DFT results

SevenNet-0 (machine-learned potential) predicts that Co2FeAl (No. 225) (remark: without LO-TO splitting) has an ω_max(Γ) of 312 cm^-1. HSEsol gives barium hexafluorotitanate (BaTiF6) (No. 225) (remark: without LO-TO splitting) an ω_max(Γ) of 651 cm^-1. r²SCAN gives ordered AlW0.5Mo0.5 (No. 225) (remark: without LO-TO splitting) an ω_max(Γ) of 328 cm^-1. HSE12s gives MgZrZn (P4/nmm) (+1.2% biaxial strain in the (001) plane) (remark: without LO-TO splitting) an ω_max(Γ) of 232 cm^-1. HSE06+D3 gives Cu2SnBr6 (R-3) (at 4 GPa) (remark: without LO-TO splitting) an ω_max(Γ) of 227 cm^-1. r2SCAN+D3(BJ) gives copper(I) dicyanamide (CuC2N3) (No. 63) ((001) plane strained biaxially by +1%) (remark: without LO-TO splitting) an ω_max(Γ) of 2402 cm^-1. In experiments on unstrained CuC2N3 (Cmcm), the highest zone-centre phonon is 2294 cm⁻¹ (powder, Raman and infrared spectroscopy). HISS predicts that AgTi4 (No. 139) (remark: without LO-TO splitting) has an ω_max(Γ) of 278 cm^-1. PET-OMat-S (machine-learned potential) predicts that ordered AlP0.6As0.4 (No. 160) (remark: without LO-TO splitting) has an ω_max(Γ) of 449 cm^-1.